Simulation summary

1. marcasite iron disulphide: r²SCAN density 4.929 g/cm³, mean distance to the nearest neighbour 2.213 Å, lattice constant a 4.428 Å, lattice constant b 5.401 Å, lattice constant c 3.380 Å, mean distance from the S site to its 4 nearest neighbours 2.232 Å [measured: density = 4.87 g/cm³ (orthorhombic), a = 4.447, b = 5.429, c = 3.385 Å (marcasite, single crystal, 160 K, Pnnm setting, single-crystal X-ray diffraction, on the paper's own axes)]
2. Nb5CN4 in R-3m, P = 6 GPa: r²SCAN (remark: doubtful) density of states within about 0.2 eV of the Fermi level 0.438 states/eV per atom
3. Mn2FeCo in Amm2, -1% biaxial strain in the (001) plane: GGA-PBEsol density of states within about 0.2 eV of the Fermi level 1.277 states/eV per atom, energy relative to the unstrained cell 3.872 meV/atom, mean in-plane stress, positive in tension -6.179 GPa
4. Ba2NbIrO6 in Fm-3m: GGA-PBEsol shear modulus (Hill average) 91.14 GPa, Young's modulus (Hill average) 236.0 GPa, elastic constant C11 358.1 GPa, elastic constant C12 108.2 GPa, elastic constant C44 73.64 GPa
5. In8N3As4Bi in P3m1: r²SCAN density of states within about 0.4 eV of the Fermi level 0.147 states/eV per atom
6. C14H12O8S4 in P-1, +3.6% uniaxial strain along [100]: r²SCAN+D3(BJ) volume 11.2 Å³/atom [measured: unstrained C14H12O8S4 (P-1): volume = 11.43 Å³/atom (100 K, diffraction)]
7. Ti2ZrMoS8 in P2/m: mBEEF (remark: doubtful: it includes the strain energy of another functional's geometry) formation energy -1.21 eV/atom
8. manganese(III) bromide in R-3, spins antiparallel between neighbouring (10-10) planes: vdW-DF-cx magnetic moment 0.00 μB/atom
9. PuAl3 in R-3m, uniaxial strain ∥ [11-20]: +1.2%: GGA-PBEsol (remark: not the ground state) magnetic moment 1.35 μB/atom
10. C4H6N2S2Ge in Pmmn: HISS theoretical smallest direct gap 5.135 eV
11. L12 Pt3Ge in Pm-3m: SevenNet-l3i5 (machine-learned potential) volume 15.6 Å³/atom
12. Ca6SO2F6 in P-31m: MGGAC (remark: doubtful) hole mass (harmonic mean over directions) 2.017 m_e
13. W5TaNi2 in P-4m2: PET-OMat-S (machine-learned potential) formation energy 0.10 eV/atom
14. GdYP2 in R-3m, +1.2% biaxial strain in the (0001) plane: GGA-PBEsol theoretical band gap 0.00 eV
15. In3CuO in P4/mbm, lattice parameters set to Sc3CuO values: GGA-PBEsol density of states within about 0.2 eV of the Fermi level 0.294 states/eV per atom
16. LaZrPd2Ge2 in P-3m1: HSE theoretical band gap 0.00 eV
17. carbon dioxide in P42/mnm: vdW-DF-cx bulk modulus 5 GPa [measured: CO2 (I, Pa-3): bulk modulus = 6 GPa (high-pressure phase, zero-pressure value)]
18. Zr3GeP in Cmcm: DFT-LDA (remark: doubtful: it includes the strain energy of another functional's geometry) formation energy -1.02 eV/atom
19. Mg3ZnSe3Te in Pm: HSE theoretical smallest direct gap 2.865 eV
20. Mo3Rh4Ni in Cmm2: r²SCAN+rVV10 density of states within about 0.2 eV of the Fermi level 0.939 states/eV per atom
21. Ti3Co4Cu in R-3m: r²SCAN lattice constant a 4.092 Å, lattice constant c 20.12 Å, density 7.562 g/cm³, mean distance to the nearest neighbour 2.446 Å
22. KAg3CdC6N6 in P312: DSH theoretical smallest direct gap 6.038 eV
23. Tl2RuCl2Br4 in C2/m, under biaxial strain of -2.25% in the (010) plane, other dimensions fixed: HSE largest spin moment on one atom 1.606 μB
24. CrCo2Ir2ZnGa2 in P4mm: GGA-PBEsol formation energy -0.22 eV/atom